Simulation summary

the learned potential PET-OMATPES, at its own relaxed structure and not DFT's predicts that Ca4CoO5 in R-3m has a volume V after geometry optimisation with a machine-learned force field of 12.85 Å³ per atom, a MLFF-predicted E_form after MLFF relaxation of -2.741 eV atom⁻¹ and a MLIP energy above competing phases (MLIP-relaxed structures) of 55 meV per atom.

the learned potential PET-OMATPES, at its own relaxed structure and not DFT's predicts that Be3CoO4 in P-43m has a volume V after geometry optimisation with a machine-learned force field of 8.09 Å³ per atom, a MLFF-predicted E_form after MLFF relaxation of -2.354 eV atom⁻¹ and a MLIP energy above competing phases (MLIP-relaxed structures) of 183 meV per atom.

the learned potential PET-OMATPES, at its own relaxed structure and not DFT's gives Tl3Mn3B2O9 in P321 a volume V after geometry optimisation with a machine-learned force field of 13.85 Å³ per atom, a MLFF-predicted E_form after MLFF relaxation of -1.822 eV atom⁻¹ and a MLIP energy above competing phases (MLIP-relaxed structures) of 100 meV per atom.

the learned potential PET-OMATPES, at its own relaxed structure and not DFT's predicts that hexagonal SnCoPaH2 in P-6m2 has a volume V after geometry optimisation with a machine-learned force field of 13.33 Å³ per atom, a MLFF-predicted E_form after MLFF relaxation of -0.220 eV atom⁻¹ and a MLIP energy above competing phases (MLIP-relaxed structures) of 98 meV per atom.

the learned potential PET-MAD, at its own relaxed structure and not DFT's predicts that cubic WTl2F6 in Fm-3m has a volume V after geometry optimisation with a machine-learned force field of 18.73 Å³ per atom, a MLFF-predicted E_form after MLFF relaxation of -2.252 eV atom⁻¹ and a MLIP energy above competing phases (MLIP-relaxed structures) of 97 meV per atom.

the learned potential PET-OMATPES, at its own relaxed structure and not DFT's predicts that tetragonal VNaCsF6 in P4/nmm has a volume V after geometry optimisation with a machine-learned force field of 17.75 Å³ per atom, a MLFF-predicted E_form after MLFF relaxation of -3.150 eV atom⁻¹ and a MLIP energy above competing phases (MLIP-relaxed structures) of 33 meV per atom.

the learned potential PET-OMATPES, at its own relaxed structure and not DFT's gives cubic AlNiLiSi in F-43m a volume V after geometry optimisation with a machine-learned force field of 11.64 Å³ per atom, a MLFF-predicted E_form after MLFF relaxation of -0.386 eV atom⁻¹ and a MLIP energy above competing phases (MLIP-relaxed structures) of 91 meV per atom.

the learned potential PET-OMATPES, at its own relaxed structure and not DFT's gives tetragonal U4Tl3O13 in I4/mmm a volume V after geometry optimisation with a machine-learned force field of 15.41 Å³ per atom, a MLFF-predicted E_form after MLFF relaxation of -2.730 eV atom⁻¹ and a MLIP energy above competing phases (MLIP-relaxed structures) of 111 meV per atom.

the learned potential PET-OMat, at its own relaxed structure and not DFT's predicts that monoclinic Bi2Dy4O9 in C2/m has a volume V after geometry optimisation with a machine-learned force field of 14.82 Å³ per atom, a MLFF-predicted E_form after MLFF relaxation of -2.759 eV atom⁻¹ and a MLIP energy above competing phases (MLIP-relaxed structures) of 40 meV per atom.

the learned potential PET-MAD, at its own relaxed structure and not DFT's predicts that trigonal Bi5CaO12 in P-31m has a volume V after geometry optimisation with a machine-learned force field of 15.03 Å³ per atom, a MLFF-predicted E_form after MLFF relaxation of -1.248 eV atom⁻¹ and a MLIP energy above competing phases (MLIP-relaxed structures) of 53 meV per atom.

the learned potential PET-MAD, at its own relaxed structure and not DFT's gives rhombohedral SnAg2Li2 in R-3m a volume V after geometry optimisation with a machine-learned force field of 17.59 Å³ per atom, a MLFF-predicted E_form after MLFF relaxation of -0.268 eV atom⁻¹ and a MLIP energy above competing phases (MLIP-relaxed structures) of 36 meV per atom.

When NbFeO4 (P2/c) is measured, the volume is 10.82 Å³/atom (diffraction). the learned potential PET-OMATPES, at its own relaxed structure and not DFT's predicts that tetragonal NbFeO4 in I-4m2 has a volume V after geometry optimisation with a machine-learned force field of 12.54 Å³ per atom, a MLFF-predicted E_form after MLFF relaxation of -2.190 eV atom⁻¹ and a MLIP energy above competing phases (MLIP-relaxed structures) of 113 meV per atom.

the learned potential PET-OMat, at its own relaxed structure and not DFT's predicts that tetragonal Ag5NdAs2 in P4/nmm has a volume V after geometry optimisation with a machine-learned force field of 19.88 Å³ per atom, a MLFF-predicted E_form after MLFF relaxation of -0.374 eV atom⁻¹ and a MLIP energy above competing phases (MLIP-relaxed structures) of 11 meV per atom.

the learned potential PET-OMATPES, at its own relaxed structure and not DFT's gives NiAl2 in P-62m a volume V after geometry optimisation with a machine-learned force field of 13.07 Å³ per atom, a MLFF-predicted E_form after MLFF relaxation of -0.455 eV atom⁻¹ and a MLIP energy above competing phases (MLIP-relaxed structures) of 70 meV per atom.

the learned potential PET-MAD, at its own relaxed structure and not DFT's gives Lu2I2BrCl3 in C2 a volume V after geometry optimisation with a machine-learned force field of 46.77 Å³ per atom, a MLFF-predicted E_form after MLFF relaxation of -2.142 eV atom⁻¹ and a MLIP energy above competing phases (MLIP-relaxed structures) of 15 meV per atom.

the learned potential PET-OMATPES, at its own relaxed structure and not DFT's predicts that hexagonal CrAsS3 in P63 has a volume V after geometry optimisation with a machine-learned force field of 20.66 Å³ per atom, a MLFF-predicted E_form after MLFF relaxation of -0.549 eV atom⁻¹ and a MLIP energy above competing phases (MLIP-relaxed structures) of 91 meV per atom.